compound & space group & method & volume [Å³/atom] & expt. \\
\hline
Cr3NiMg2S8 & R-3m, No. 166 & r²SCAN & 18 & - \\
CaCoNiAs2 & I-4m2 & r²SCAN & 16 & - \\
AuCuPdMn & I-4m2, No. 119 & r²SCAN & 15 & - \\
URhKS3 & Cmcm, No. 63 & r²SCAN & 23 & - \\
ordered MgZr0.5Ti0.5 & P4mm, No. 99 & r²SCAN & 21 & - \\
K4Pu3TiTe8 & R-3m & r²SCAN+rVV10 & 35 & - \\
SnInAu14 & P4/mmm, No. 123 & r²SCAN & 18 & - \\
C12H12Cl2N2O3 & P-1, No. 2 & r²SCAN+rVV10 & 10 & - \\
AuK2Br7 & I4/mmm, No. 139 & r²SCAN+rVV10 & 35 & - \\
Au2AgPt & Cmmm, No. 65 & r²SCAN & 17 & - \\
Bi3PdCa3 & C2/m, No. 12 & r²SCAN+rVV10 & 28 & - \\
AlCs2Cl5 & P2_1/c, No. 14 & r²SCAN+rVV10 & 33 & - \\
(NH4)2PaF7 & P21/c & r²SCAN+rVV10 & 9 & volume 9.22 Å³/atom (100 K, diffraction) \\
Pd3Co4 & I4/mmm, No. 139 & r²SCAN & 13 & - \\
La6ScAg5 & Cmmm & r²SCAN & 28 & - \\
Ni3FeTi8 & P4/mmm, No. 123 & r²SCAN & 14 & - \\
MoKCs2Br6 & Fm-3m, No. 225 & r²SCAN+U+rVV10 & 36 & - \\
Co2TeSeBr2 & Pmm2 & r²SCAN+rVV10 & 22 & - \\
Hf2TiZn5 & I4/mmm & r²SCAN & 16 & - \\
CdSrCl4 & I4_1/a, No. 88 & r²SCAN+rVV10 & 27 & - \\
NbMo4Cr & P4/mmm & r²SCAN & 15 & - \\
Ga4Pd8La & I4/mmm, No. 139 & r²SCAN & 16 & - \\
In3LaCa2 & Cmmm, No. 65 & r²SCAN & 29 & - \\
UAc3K4S8 & R-3m, No. 166 & r²SCAN+rVV10 & 30 & - \\
Mn8Ca7SrO21 & P1, No. 1 & r²SCAN+U & 12 & - \\
Rh5CsTe8 & C2/m, No. 12 & r²SCAN+rVV10 & 26 & - \\
CaSr11Sb9 & Iba2, No. 45 & r²SCAN+rVV10 & 35 & - \\
Sm3CeLi4S8 & R-3m, No. 166 & r²SCAN & 22 & - \\
TmDy2Rb3S6 & C2/m, No. 12 & r²SCAN+rVV10 & 27 & - \\
InLa3Si & Fmm2, No. 42 & r²SCAN & 31 & - \\
FeSc2Si2 & Immm, No. 71 & r²SCAN & 16 & - \\
C24H20BNa & I-42m & r²SCAN+rVV10 & 10 & volume 10.65 Å³/atom (295 K, diffraction) \\